{"compound": "Zn₂SrAs₂", "space_group": "I4/mmm", "method": "r2SCAN", "formation energy [eV per atom]": -0.74}
{"compound": "HfBaF₆", "space_group": "P2₁2₁2", "method": "r²SCAN+rVV10", "density [g/cm³]": 6.70, "cohesive energy [eV/atom]": 5.84}
{"compound": "Ga₃AsSe₃", "space_group": "Cm", "method": "r²SCAN+rVV10", "density [g/cm³]": 5.13, "energy above competing phases [meV/atom]": 10, "cohesive energy [eV/atom]": 3.51}
{"compound": "bertrandite Be₄Si₂O₉H₂", "method": "r2SCAN", "electronic permittivity by r2SCAN": 2.59}
{"compound": "HfGdN₂", "space_group": "R3̄m", "method": "r2SCAN", "largest atomic moment [μB]": 6.91, "magnetisation [T]": 0.00, "size of the spin polarisation at Fermi level [%]": 0.0, "lead of parallel spins over the best other order [meV per magnetic atom]": -1}
{"compound": "Ni₂CeSb₂", "space_group": "I4/mmm", "method": "r2SCAN", "largest atomic moment [μB]": 0.98, "magnetisation [T]": 0.00, "size of the spin polarisation at Fermi level [%]": 0.0, "lead of parallel spins over the best other order [meV per magnetic atom]": -1}
{"compound": "Ni₂NaCsF₆", "space_group": "Amm2", "method": "r²SCAN+rVV10", "net magnetic moment [μB per atom]": 0.00}
{"compound": "Mn₃Si₂B₃O₁₂", "space_group": "Ia3̄d", "method": "r²SCAN+U", "density [g/cm³]": 4.56, "energy above competing phases [meV/atom]": 157, "states at Fermi level [per eV per atom]": 0.47}
{"compound": "HfI₂Br₂", "space_group": "P2/c", "method": "r²SCAN+rVV10", "density [g/cm³]": 5.39, "energy above competing phases [meV/atom]": 8, "cohesive energy [eV/atom]": 3.80}
{"compound": "AsCl₃", "space_group": "P2₁2₁2₁", "method": "r²SCAN+D4", "calculated least direct gap [eV]": 4.54}
{"compound": "Ti₈HfC", "space_group": "Cmmm", "method": "r2SCAN", "volume [Å³ per atom]": 16.6}
{"compound": "Lu₄O₄TeSe", "space_group": "P3̄m1", "method": "rev-vdW-DF2", "formation energy [eV per atom]": -3.04}
{"compound": "InLiF₄", "space_group": "P312", "method": "r2SCAN", "net magnetic moment [μB per atom]": 0.00}
{"compound": "SnSrS₂", "space_group": "Cc", "method": "HSE06", "calculated least direct gap [eV]": 1.21}
{"compound": "NaBaSb", "space_group": "P-62m", "method": "an optimally tuned hybrid with spin-orbit coupling", "calculated band gap [eV]": 1.41}
{"compound": "Li₄SiO₄", "space_group": "I4₁/amd", "method": "HSE06", "volume [Å³ per atom]": 9.6}
{"compound": "InTlO₂", "space_group": "R3̄m", "method": "r²SCANh", "volume [Å³ per atom]": 15.3}
{"compound": "SrB4O7", "space_group": "Pmn21", "method": "HSE06", "volume [Å³ per atom]": 8.4, "observed": "volume = 8.42 Å³/atom (diffraction)"}
{"compound": "EuCr2O4", "space_group": "P2/c", "method": "r²SCAN+U", "formation energy [eV per atom]": -2.62}
{"compound": "MgCl₂", "space_group": "P3̄m1", "method": "PBE", "calculated least direct gap [eV]": 5.70, "observed": "MgCl2 (R-3m): band gap = 9.2 eV"}
{"compound": "TiBe13", "space_group": "Fm-3c", "method": "r²SCAN+rVV10", "net magnetic moment [μB per atom]": 0.00}
{"compound": "MnRb₂ICl₃", "space_group": "I4mm", "method": "r²SCAN+U+rVV10", "volume [Å³ per atom]": 31.6}
{"compound": "double perovskite TaAlSr₂O₆", "space_group": "Fm3̄m", "method": "HSE06", "calculated band gap [eV]": 5.23}
{"compound": "Li₄Cs₂Te₃", "space_group": "I4/mmm", "method": "HSE06", "calculated least direct gap [eV]": 3.08}